First-principles data

| crystal | space group | method | remark | E<sub>form</sub> [eV/atom] | observed |
|---|---|---|---|---|---|
| TiSn2S3Se3 | R3 | r2SCAN+D3(BJ) | - | -0.76 | - |
| Sn<sub>2</sub>Sc<sub>2</sub>Te<sub>5</sub> | P-3m1, trigonal | rev-vdW-DF2 | - | -0.77 | - |
| SrBa<sub>2</sub>PbTeSe<sub>3</sub> | Pm, monoclinic | LDA | - | -1.61 | - |
| Y<sub>2</sub>Ga<sub>2</sub>Se | R-3m, rhombohedral | HSE06 | doubtful: it includes the strain energy of another functional's geometry | -1.32 | - |
| Ga<sub>2</sub>Al<sub>5</sub>P<sub>4</sub>As<sub>3</sub> | R3m, rhombohedral | PET-MAD-S 1.6 (machine-learned potential) | - | -0.62 | - |
| ZrAuCl<sub>6</sub> | P-1, triclinic | LDA | doubtful: it includes the strain energy of another functional's geometry | -1.33 | - |
| CaMgGe | P63/mmc | LDA | - | -0.51 | - |
| LaS<sub>2</sub> | C2/m, monoclinic | r2SCAN | - | -2.13 | LaS2 (phase not stated): formation enthalpy = -656 kJ/mol (298 K) |
| D022 TaPd3 | I4/mmm | LDA | - | -0.53 | formation enthalpy = -144.4 kJ/mol (direct synthesis calorimetry at 1473 K) |
| Sr<sub>2</sub>AgO<sub>2</sub>Br | R-3m, rhombohedral | PBEsol | - | -2.05 | - |
| Sr2Ca4TeSe2S3 | C2 | r2SCAN | - | -2.30 | - |
| TaPt3 | Pm-3m | SevenNet-l3i5 (machine-learned potential) | - | -0.63 | - |
| LiTiRuSb | F-43m, cubic | optPBE-vdW | - | -0.53 | - |
| AuAlSeS | P-1, triclinic | r2SCAN | - | -0.71 | - |
| Hf2SnAs3 | P-4m2 | r2SCAN | - | -0.67 | - |
| rhombohedral Ag3AuTe2 | R32, rhombohedral | PET-OMAD-S+D3(BJ) (machine-learned potential) | - | 0.24 | - |
| Mg<sub>2</sub>NbN<sub>3</sub> | C2/c, monoclinic | optB86b-vdW | doubtful: it includes the strain energy of another functional's geometry | -1.23 | - |
| BaSrI<sub>2</sub>Br<sub>2</sub> | Pmn2<sub>1</sub>, orthorhombic | optB88-vdW | doubtful: it includes the strain energy of another functional's geometry | -2.41 | - |
| CSbO<sub>3</sub> | R-3m, rhombohedral | r2SCAN+D3(BJ)-ATM | - | -1.21 | - |
| KSbSe<sub>2</sub> | R-3m, rhombohedral | PBEsol | - | -0.68 | - |
| Pd2Cu2Zn | I4/mmm | PBEsol | - | -0.30 | - |
| HgTe | Pnma, orthorhombic | rVV10 | - | -0.05 | HgTe (F-43m): formation enthalpy = -33.9 kJ/mol (298 K) |
| Y<sub>2</sub>Zn<sub>6</sub>Mg | P-3m1, trigonal | PET-MAD-S 1.6 (machine-learned potential) | - | -0.33 | - |
| MoCoRh<sub>5</sub>Ge | Pmmm, orthorhombic | PBEsol | - | -0.25 | - |
| ScGaAl<sub>2</sub>N<sub>4</sub> | Pm, monoclinic | r2SCAN | - | -1.43 | - |
| Mn<sub>3</sub>VSe<sub>8</sub> | P-3m1, trigonal | rVV10 | - | -0.48 | - |
| HgTlBiSnBr<sub>4</sub> | Cm, monoclinic | SG4 | doubtful: it relaxed to a cell whose proportions differ from the given one's by over 8% | -0.55 | - |
| LiTiPdAl | F-43m | RPA@r2SCAN | - | -0.60 | - |
| Sc3GaC | P63/mmc | r2SCAN | - | -0.69 | - |
| K<sub>3</sub>Ga<sub>3</sub>S<sub>3</sub>Te<sub>2</sub>Se | P31m, trigonal | HSE06+D3(BJ) | - | -0.17 | - |
| AgHgPSe4 | Pc | SevenNet-l3i5+D3(BJ) (machine-learned potential) | - | -0.12 | - |
| Cd<sub>2</sub>N<sub>2</sub>SeS<sub>5</sub> | P1, triclinic | HSE06+D3(BJ) | - | 0.11 | - |